Formula; Space group; Case; Theory; Remark; V/N [Å^3/atom]; lab value
C₄Cd₃Mg₅; P4̄3m; -; HISS; -; 14; -
Hg₃S₂Se; Immm; -; MACE-MPA-0 (machine-learned potential); -; 23; -
Cl₂HgSb₂Se₂; C2/m; +0.8% biaxial strain in the (001) plane; PBEsol; -; 28; -
KNa4CuO2Se; P4/mmm; +1.5% uniaxial strain along [001]; N12; -; 21; -
β-lutetium pyrosilicate; -; -; PBEsol; -; 13; volume = 12.51 Å³/atom (293 K, diffraction)
AlSc₂Zn; P4/mmm; +3% biaxial strain in the (110) plane; HSEsol; -; 19; -
Au₂PtTi; Cmcm; -; SevenNet-0 (machine-learned potential); doubtful: it relaxed to a cell whose proportions differ from the given one's by over 8%; 17; -
Pb₂S₃SeZn₂; P3m1; -; HSE06; -; 28; -